First-principles data

Q: What does LDA give for LuAlO3 in R32?
A: The mean atomic volume is 11 Å³ per atom.

Q: What does PBE give for Tl4Ga4SeSTe6 in Amm2?
A: The hole effective mass (harmonic mean over directions) is 0.551 m_e and the enthalpy of mixing ΔH_mix from the Cmcm end members Tl₂Ga₂SeTe₃ and Tl₂Ga₂STe₃ is 0.207 meV/atom.

Task: estimate the LDA result for TiCoSi in Pnma.
Answer: electronic density of states near the Fermi level (within about 0.4 eV) 0.770 states/eV per atom

Q: What does HSE06@PBE give for Cd₄S₂TeSe in Pm?
A: The computed bandgap is 0.9 eV.

Q: What does rev-vdW-DF2 give for WSSe in P3m1?
A: The computed maximum gap around the Fermi energy is 0.767 eV and the computed energy gap between occupied and unoccupied states is 0.767 eV.
In the lab, WSSe (P3m1) shows an optical gap of 1.9 eV (film, 1 layer, 0 K, photoluminescence).

Task: estimate the PBE result for half-Heusler TiNiSn.
Answer: computed maximum gap around the Fermi energy 0.496 eV and computed energy gap between occupied and unoccupied states 0.496 eV

Q: What does LDA give for Ba2HfTaO6 in P4/mmm?
A: The electronic density of states near the Fermi level (within about 0.4 eV) is 0.190 states/eV per atom.

Task: estimate the PBEsol+D3(BJ) result for AlGaB₂N₄ in Amm2 (remark: doubtful: it includes the strain energy of another functional's geometry).
Answer: enthalpy of mixing ΔH_mix from the Amm2 end members AlB₃N₄ and AlGa₃N₄ 149.4 meV/atom

Q: What does r²SCAN give for TiGeSi in F222?
A: The electronic density of states near the Fermi level (within about 0.4 eV) is 0.332 states/eV per atom.

Task: estimate the PBEsol result for Pb₄TeS₃ in Pm-3m.
Answer: highest Gamma-point phonon wavenumber of the calculated cell 121.3 cm⁻¹

Q: What does r²SCAN give for a Sn atom occupying a Ga lattice site (site 1 of 2) in InGa₃As₄ in Amm2 (1 of 12 replaced)?
A: The lattice parameter a is 4.113 angstrom, the b lattice parameter is 8.265 angstrom, the unit-cell edge length c is 11.65 angstrom, the doped-site bond distance d_avg, averaged over the 4 nearest neighbours is 2.652 angstrom and the relative change in volume per atom is 2.477 %.

Task: estimate the HSE06@PBE result for In3GaP2As2 in Amm2.
Answer: computed maximum gap around the Fermi energy 0.763 eV and computed energy gap between occupied and unoccupied states 0.763 eV